DFT results

Al1 Ga2 In3 Sb6 (space group C2) was studied in PET-OMAD-S (machine-learned potential), where its incompressibility equals 43 GPa.
Within rev-vdW-DF2, tellurium-site antimony (site 3 of 3) in ordered MoSe0.5Te1.5 (space group P3m1) (site fraction 1/12) (remark: doubtful) is found to have a net magnetic moment of the simulation cell (spin only) of 0.204 μ_B and a maximum local spin moment of 0.037 μ_B.
the wurtzite gallium arsenide (10-10) surface (13.9 Å thin film) was studied in DFT (PBEsol), where its mean NN distance equals 2.438 Å, its film thickness t from the outermost nuclear positions equals 12.11 Å and its shortest interatomic contact equals 2.376 Å.
Within DFT (PBEsol), Al4 Cu1 Ni1 W2 (space group P4/mmm) is found to have an incompressibility of 173 GPa.
Within EAM (force field), the Co1 Fe1 Pt1 (11-20) surface (space group P3m1) (5.3 Å thin film) is found to have a γ_surf of 2.54 J/m².
Within DFT (PBEsol), Ge3Si3N8 (space group P31c) is found to have a static dielectric constant ε_0 of 8.8.
Within DFT (PBE), D023 zirconium trialuminide (space group I4/mmm) is found to have a DOS within ~0.2 eV of E_F of 0.269 states/eV per atom.
The (001) surface of rock-salt AgCl (space group Fm-3m) (8.4 Å film) was studied in DFT (PBEsol), where its electron affinity (EA) equals 4.60 eV. When AgCl (Fm-3m) is measured, the electron affinity is 3 eV.
orthorhombic tridymite (SiO2) (space group C2221) was studied in SevenNet-l3i5 (machine-learned potential), where its formation energy per atom equals -2.80 eV per atom. In experiments on SiO2 (alpha quartz, P3121), the formation enthalpy is -910.94 kJ/mol, or -3.1471 eV/atom.
Within DFT (PBE), Hf1 Mo1 O6 Sr1 (space group F-43m) is found to have a lattice parameter along the a axis of 7.987 Å.
Within DFT (PBEsol), the (110) surface of L10 PdAu (space group P4/mmm) (10.0 Å film) is found to have an E_vac − E_F of 5.46 eV.
Within PET-OMAD-S (machine-learned potential), C6 Mo1 Si2 Ti3 (space group C2) is found to have a shear modulus (VRH average) of 61.13 GPa, a Young's modulus E in the Hill approximation of 165.4 GPa, a ν_VRH of 0.353, an aggregate compressional wave velocity V_P of 7.962 km/s, an isotropic aggregate V_S of 3.799 km/s and a Θ_D (elastic) of 555.4 K.
2H-gallium antimonide was studied in DFT (PBEsol), where its mean atomic volume equals 28.5 A^3/atom.
Within DFT (PBEsol), a (0001) film of LaAl3 (about 9 Å thick) is found to have a lattice parameter along the a axis of 6.603 Å, a mean NN distance of 2.850 Å and a thickness between the outermost atoms of 6.786 Å.
Within optB88-vdW, the (010) surface of ScAl3N4 (space group Cm) (4.8 Å film) is found to have a calculated energy band gap of 2.01 eV.
A sheet of Pd3P2S8 (palladium thiophosphate) (space group P-3m1) (1 layer thick) was studied in PBE+D3(BJ), where its calculated energy band gap equals 1.78 eV. When Pd3P2S8 (P-3m1) is measured, the optical gap is 2.57 eV (nanostructure, 2 layers, UV-Vis absorption onset).
Within PBE+D3(BJ), the Cd2 Cl1 P1 (11-20) surface (space group P3m1) (6.5 Å thin film) is found to have a calculated direct band gap of 1.209 eV.
Within MACE-MPA-0 (machine-learned potential), the CsGaS2-mC16 (001) surface (11.0 Å thin film) is found to have a γ_surf of 0.37 J/m².
akimotoite (MgSiO3) (space group R-3) was studied in SevenNet-l3i5 (machine-learned potential), where its mean atomic volume equals 9.1 A^3/atom. When MgSiO3 (R-3) is measured, the volume is 8.75 Å³/atom (diffraction).
Lutetium-site tin in Lu1 N3 Sc2 (space group C2/m) (site fraction 1/5) was studied in DFT (PBEsol) (remark: doubtful: it includes the strain energy of another functional's geometry), where its substitutional energy equals 4.63 eV.
A neutral Mn vacancy in β-MnO2 (space group P42/mnm) (24-atom cell) was studied in DFT (PBEsol), where its average outward movement of the atoms coordinating the defect site equals 0.126 Å and its maximum host-atom displacement equals 0.178 Å.
Within r2SCAN meta-GGA, the (110) surface of zircon-type LuPO4 (space group I41/amd) (7.2 Å film) is found to have a calculated direct band gap of 5.175 eV. In the lab, bulk LuPO4 (I41/amd) shows a band gap of 8.3 eV.
the Ag1 Co1 (11-20) surface (space group R-3m) (8.1 Å thin film) was studied in DFT (PBE), where its E_vac − E_F equals 4.17 eV.
Within rev-vdW-DF2, a sheet of paralaurionite (HPbOCl) (2-layer slab) is found to have an IP of 6.10 eV.
the C1 S1 Ta2 (11-20) surface (space group R-3m) (8.1 Å thin film) was studied in DFT (PBEsol), where its DOS within ~0.2 eV of E_F equals 0.486 states/eV per atom.
A neutral indium antisite on the scandium site (site 3 of 3) in ordered Sc0.5In0.5N (space group Pmm2) (24-site supercell) was studied in r2SCAN meta-GGA, where its calculated largest energy gap near the Fermi level equals 1.828 eV and its calculated energy gap between occupied and unoccupied states equals 1.828 eV.
Within DFT (PBEsol), NaCl-type thallium bromide is found to have a mean atomic volume of 35.3 A^3/atom. In experiments on TlBr (Pm-3m), the volume is 31.52 Å³/atom (diffraction).
Within optB88-vdW, Al3Co (space group Pm-3m) is found to have an incompressibility of 124 GPa.
A sheet of Nb1 Se1 Te1 (space group P63mc) (2-layer slab) was studied in DFT (PBE) (remark: doubtful), where its E_vac − E_F equals 5.23 eV.
Within DFT (PBE), Ba1 O9 Sr2 Ti3 (space group P3m1) is found to have a formation energy per atom of -3.10 eV per atom.
the ordered W0.5Mo0.5N (100) surface (space group Imm2) (5.7 Å thin film) was studied in DFT-LDA, where its E_vac − E_F equals 4.47 eV.
B4 Fe2 Mo1 (space group Immm) was studied in DFT (PBE), where its mean atomic volume equals 8.3 A^3/atom. In experiments on it, the volume is 8.47 Å³/atom (diffraction).